First-principles data

Crystal  Symmetry  Case  experimental value  Theory  Remark  Result
cubic double perovskite strontium aluminum tantalate  -  -  -  SevenNet-0+D3(BJ) (machine-learned potential)  -  cell volume per atom 12 A^3/atom
PbSrTi2O6  P4mm  [110] axis strained uniaxially by +1.5%  -  DFT (PBEsol)  -  strain averaged over the two transverse directions -0.485 %
IrPtSi2  Pmn21  -  -  r2SCAN meta-GGA  -  maximum distance from Pt to its first-shell neighbors 3.008 angstrom
RbTe2O6  Fd-3m  on the lattice of KTe2O6  -  r2SCAN meta-GGA  -  calculated band-gap energy 0.0 eV
CoCu4In  Cmc21  -  -  DFT (PBE)  -  magnetic moment per atom 0.0 Bohr magnetons per atom
NiPdGe2  Pmn21  -  -  DFT-LDA  -  cell volume per atom 14 A^3/atom
Mn2PI  R-3m  -  -  r2SCAN meta-GGA  -  magnetic moment per atom 0.0 Bohr magnetons per atom
InVTe4  P2/m  biaxial ε_∥ = +2.25%, (001) plane  -  DFT-LDA  -  magnetic moment per atom 0.1 Bohr magnetons per atom
SC16 aluminium arsenide  -  -  AlAs (F-43m): volume = 22.67 Å³/atom (diffraction)  DFT (PBEsol)  -  cell volume per atom 21 A^3/atom
HfNiGe  F-43m  -  -  LAK  -  cell volume per atom 17 A^3/atom
NbW3S8  Pmm2  [001] axis strained uniaxially by -1.2%  -  DFT (PBE)  -  calculated band-gap energy 0.0 eV
GeCSi10  Cm  -  -  GFN1-xTB (tight binding)  -  calculated band-gap energy 0.2 eV
ScInAlN3  I4mm  +1% biaxial strain in the (001) plane  -  mBJ  -  calculated smallest valence-to-conduction band gap at the same k-point 1.950 eV
CuPt-ordered GaAs0.5Sb0.5  R3m  -  -  revPBE+D3(BJ)  doubtful  density of states N(E) averaged over approximately E_F ± 0.2 eV 0.020 states/eV per atom
ordered MgGe0.5Si0.5O3  R3  -  -  DFT (PBEsol)  -  directionally averaged hole effective mass (harmonic mean) 2.223 m₀
La2PdNiGa4  Amm2  [010] axis strained uniaxially by +0.5%  -  DFT (PBEsol)  -  cell volume per atom 20 A^3/atom
Al2Ru  Fm-3m  at the lattice parameters of Al2Cu  -  DFT-LDA  -  density of states N(E) averaged over approximately E_F ± 0.2 eV 0.375 states/eV per atom; average band velocity magnitude at E_F 8.189 10⁵ m/s
ordered In0.5Al1.5O3  Cm  -  -  r2SCAN meta-GGA  doubtful: it includes the strain energy of another functional's geometry  E_form -2.6 eV atom⁻¹
Ni2Cu3  C2/m  +2.4% equibiaxial strain in (001), other strain components zero  -  EAM (force field)  -  E_strain 13.48 meV/atom; half-trace of the in-plane stress tensor (compression negative) 7.326 GPa
ordered ZnS0.5Se0.5  R-3m  at the lattice parameters of Sn2SSe  -  PBE+SOC  -  average band velocity magnitude at E_F 2.960 10⁵ m/s
Fe7Co6Ni  P2/m  -  -  PET-OMat-S (machine-learned potential)  -  lowest zone-center optical phonon frequency (negative if imaginary) 84.76 cm⁻¹
ordered TiVS3.5Se0.5  Pm  -  -  optB88-vdW  -  calculated band-gap energy 0.0 eV
Lu2Sn2O7  C2/m  -  -  SevenNet-l3i5 (machine-learned potential)  without LO-TO splitting  highest-frequency Γ mode without LO–TO splitting 863 cm⁻¹
ZrPI  -  2D sheet, +1% equibiaxial in-plane strain  -  HSE06@PBE  doubtful  IP 6.9 eV